DFT results

* ZnBe<sub>3</sub>S<sub>2</sub>Se<sub>2</sub> (R3m), -4.5% biaxial strain in the (0001) plane, other dimensions held: TM computed smallest direct gap 2.401 eV
* InGaPAs (Pmm2): DFT (PBEsol) computed smallest direct gap 0.262 eV
* ZnPb<sub>3</sub>STe<sub>2</sub>Se (Pm), +1.2% uniaxial strain along [001]: AM05 computed smallest direct gap 0.812 eV
* Ca2AlNO2 (Cmc21): HSE06 hybrid DFT computed smallest direct gap 3.624 eV
* InLi<sub>2</sub>I<sub>3</sub> (P-4m2), at 4 GPa: DFT-LDA computed smallest direct gap 2.700 eV
* Ba3ZrTi2O9 (P-3m1): HSE06 hybrid DFT computed smallest direct gap 3.792 eV
* Ti2N2O (I4/mmm), on the lattice of Zr2N2O: HSE12s computed smallest direct gap 2.329 eV
* AgAl2AsSe2 (I-4m2): BEEF-vdW computed smallest direct gap 0.925 eV
* ZnCd2HgS4 (P-42m): HSE06 hybrid DFT computed smallest direct gap 1.775 eV
* Tl<sub>2</sub>Li<sub>3</sub>Br<sub>5</sub> (C2/m), +1% biaxial strain in the (001) plane, other dimensions held: DD-r²SCANH+SOC computed smallest direct gap 5.079 eV
* Zr<sub>2</sub>Mg<sub>2</sub>SrO<sub>7</sub> (Imm2): HSE06 hybrid DFT computed smallest direct gap 5.394 eV
* CaIn2SnO6 (R3): BLYP computed smallest direct gap 1.992 eV
* BSe (R-3m): LMBJ computed smallest direct gap 3.723 eV
* Cu2MgSnS4 (I-4): TASK computed smallest direct gap 1.073 eV [experimental value: Cu2MgSnS4 (I-4): band gap 1.55 eV (film, optical absorption)]
* B<sub>4</sub>P<sub>3</sub>N (Imm2), +1% biaxial strain in the (010) plane: HSE06 hybrid DFT computed smallest direct gap 1.202 eV
* TlF (P4/nmm), at 2 GPa: HSE06 hybrid DFT computed smallest direct gap 3.668 eV